Calculated properties

At the HSE level, Os1 S1 Sb1 (P2₁/c) shows a theoretical lowest direct bandgap of 2.05 eV and a bandgap calculated with spin–orbit coupling (SOC) of 1.82 eV. As measured, it has a band gap of 1.2 eV (powder, 300 K, handbook value). According to r²SCAN, intermetallic V₄CoNi₃Cu₄ (P2/m) has a volume per atom of 12 Å³/atom. According to the study of doping limits (r2SCAN+rVV10, against HSE06's band edges), SbSBr (Pnma) has a Fermi-level limit for hole doping, measured upward from the top of the valence band of 0.48 eV, an E_C − E_F at the n-type doping limit of 0.49 eV and a lower of the n-type and p-type doping limits of 0.48 eV. According to r²SCAN, intermetallic Ac₂Al₉ (Cmcm) has a net spin moment of 0.0 μB/atom. According to r²SCAN, Cu₁₃Ta₂Nb₁₀O₃₆ (copper tantalum niobium oxide) (C2/m) has an E_f of -2.1 eV/atom. According to HSE, Lu₂MgS₄ thiospinel has a theoretical E_g of 2.9 eV. According to r2SCAN+rVV10, Br2 Cl1 La1 (P2₁/m) has a net spin moment of 0.0 μB/atom. According to r2SCAN (on a learned potential's structures, which DFT didn't relax again where its forces were small, with any size correction from that potential's own relaxations), Zn₃Mo₂O₉ (zinc molybdenum oxide) (P2₁/m) has a diffusion barrier of interstitial copper along the most favourable path of 0.34 eV. At the the study of a defect (r2SCAN, against HSE06's band edges) level, a substitutional zinc impurity at the aluminum site (Zn(Al)) in InAl₃Sb₄ (indium aluminum antimonide) (Pmc2₁) shows a defect formation energy at mid-gap under the most favorable growth conditions of -0.27 eV. According to r2SCAN+rVV10, GaCr₈Te₁₆ (gallium chromium telluride) (P3m1) has a volume per atom of 27 Å³/atom. At the r2SCAN+D4 level, Li₂ThN₂ (lithium thorium nitride) (P3̄m1) shows a net spin moment of 0.0 μB/atom. At the r2SCAN+rVV10 level, the (1 0 0) surface of In₁₄NbTe₁₄ (indium niobium telluride) (P1̄) shows a surface energy of 0.2 J/m^2. According to the study of a defect (r2SCAN, against HSE06's band edges, with one trapped carrier's self-interaction removed), a substitutional sodium impurity at the calcium site (Na(Ca)) in Ca₄CdO₅ (calcium cadmium oxide) (C2/m) has a defect formation energy at mid-gap under the most favorable growth conditions of -0.55 eV. At the HSE level, HgTiO3 (P-1) shows a theoretical E_g of 3.3 eV. According to r²SCAN, Na3TaO4 (C2/m) has a volume per atom of 12 Å³/atom. According to HSE, MgZnO₂ (magnesium zinc oxide) (P3m1) has a volume per atom of 12 Å³/atom. According to HSE, Ga3 Mn1 Nb11 O36 W1 (P1) has a theoretical E_g of 3.2 eV. At the r²SCAN level, Mg₂CdSb₂ (magnesium cadmium antimonide) (Ibca) shows a net spin moment of 0.0 μB/atom. According to r²SCAN, the (20-21) surface of Fe6Ge2P (P-62m) has a surface energy of 1.4 J/m^2. According to HSE, TeO₂ (tellurium dioxide) (Ia3̄) (carriers: electrons) has a HSE06 electron effective mass along the lightest direction of 0.42 mₑ, a largest principal electron effective mass (HSE06) of 0.42 mₑ, an assured electron density-of-states effective mass (HSE06) of 0.40 mₑ, an electron complexity factor (HSE06) of 0.9, an assured Fermi surface complexity factor for electrons from HSE06 of 0.9 and a HSE06 minimum direct CB1–CB2 splitting near the CBM of 1 eV. At the r2SCAN+rVV10 level, Y₂ZnSe₄ (yttrium zinc selenide) (Fd3̄m) shows a theoretical E_g of 0.6 eV. At the r²SCAN level, the (001) surface of Lu5CdSc5SiO18 (P1) (remark: may be polar) shows a surface energy of 1.2 J/m^2. According to r²SCAN, Sr₈Ca₇CrO₁₆ (strontium calcium chromium oxide) (P1̄) has a ρ of 4.33 g/cm^3, a decomposition energy (negative if stable) of 100 meV atom⁻¹ and an energy of cohesion of 5.36 eV/atom. At the r²SCAN level, the (1 1̄ 3) surface of Li₇AlNb₂O₁₀ (lithium aluminum niobium oxide) (P1̄) shows a surface energy of 0.9 J/m^2. At the r²SCAN level, Sc₄Mg₃Si₂ (scandium magnesium silicide) (P2/m) shows an E_f of -0.4 eV/atom. According to r²SCAN, intermetallic Pt₂Zn(1 0 0) (Pmma) has a surface energy of 1.3 J/m^2. At the the study of doping limits (r2SCAN, against HSE06's band edges) level, Ge2 Li2 Mg3 Se8 (Pc) shows a Fermi-level limit for hole doping, measured upward from the top of the valence band of 1.18 eV, an E_C − E_F at the n-type doping limit of 1.08 eV and a lower of the n-type and p-type doping limits of 1.08 eV. According to r²SCAN, Rb2Hf5TaN9 (Cm) has a volume per atom of 15 Å³/atom. According to r²SCAN, S9 Sc8 Se3 Tl1 (Cm) has a B_0 of 36 GPa. According to r²SCAN, V₃O₇ (trivanadium heptoxide) (Pmma) (remark: the magnetic order is undecided) has a net spin moment of 0.1 μB/atom. At the r²SCAN level, ZrTe2O8 (C2/c) shows a shear modulus of elasticity of 51 GPa and a tensile modulus of 128 GPa. At the HSE level, Cu9 Mg1 Mn1 S13 Sb4 Tl1 (C2) shows a maximum magnetic moment on an individual atom of 4.23 μB and a J_s of 0.10 T.